Computed values

At the r²SCAN+SOC level, PdBaP in P6₃/mmc shows an atomic volume of 24.4 Å^3/atom.
According to PET-OMat-S (machine-learned potential), Cd5STe4 in Cm has an atomic volume of 34.2 Å^3/atom.
According to PBEsol, KTlAu2Te2 in P-3m1 has an atomic volume of 29.6 Å^3/atom.
At the SevenNet-l3i5 (machine-learned potential) level, RuB in P6₃/mmc shows an atomic volume of 10.5 Å^3/atom.
According to PBEsol, MgBa₂S₂I₂ in I4/mmm has an atomic volume of 30.7 Å^3/atom.
At the r²SCAN level, AuInTe2 in I-42m shows an atomic volume of 34.9 Å^3/atom.
According to PET-OMat-S (machine-learned potential), ordered In₂BiSe₀.₇₅S₀.₂₅ in C222 has an atomic volume of 28.5 Å^3/atom.
According to SevenNet-l3i5 (machine-learned potential), Zn₂HfSc in P4/mmm has an atomic volume of 18.4 Å^3/atom.
According to HSE06, Al₂AgCuS₃Te in P1 has an atomic volume of 22.0 Å^3/atom.
According to r²SCAN+SOC, AlAgYLa in P4mm has an atomic volume of 25.6 Å^3/atom.
At the SevenNet-l3i5 (machine-learned potential) level, FeZn2 in Cmcm shows an atomic volume of 13.7 Å^3/atom.
At the HSE06 level, Ga₂ZnMg₆ in P-62m shows an atomic volume of 19.9 Å^3/atom.
According to PET-MAD-S 1.6 (machine-learned potential), ordered Cd₀.₆Zn₀.₄Se₀.₂Te₀.₈ in Imm2 has an atomic volume of 31.1 Å^3/atom.
According to SevenNet-0 (machine-learned potential), Al₂Ga₄Ca₃ in C2/m has an atomic volume of 22.4 Å^3/atom.
At the PET-OMat-S (machine-learned potential) level, AuCuRb₂I₆ in I4/mmm shows an atomic volume of 42.0 Å^3/atom.
According to PBEsol, Hg3Zn3Se3STe2 in Cm has an atomic volume of 26.8 Å^3/atom.
At the optB88-vdW level, InCuAu in I4mm shows an atomic volume of 17.9 Å^3/atom.
At the PBEsol level, CeCs₂Cl₆ in Fm-3m shows an atomic volume of 32.7 Å^3/atom. Experiment gives CeCs2Cl6 (P-3m1) a volume of 32.48 Å³/atom (diffraction).
According to PBEsol, Al₅YN₆ in P2/m has an atomic volume of 9.4 Å^3/atom.
According to HSE06, CoAgCs₂Cl₆ in P-3m1 has an atomic volume of 30.7 Å^3/atom.
According to rev-vdW-DF2, Bi₂SeSCl₂ in Pmc2₁ has an atomic volume of 27.2 Å^3/atom.
At the r²SCAN level, Cr₉WMo₃ in R3m shows an atomic volume of 12.9 Å^3/atom.
According to PET-MAD-S 1.6 (machine-learned potential), Al₂In₃N₄As in R3m has an atomic volume of 15.6 Å^3/atom.
At the PET-OMAD-S (machine-learned potential) level, ordered ZrTa₂MoSi₀.₅Ge₁.₅ in C2 shows an atomic volume of 16.6 Å^3/atom.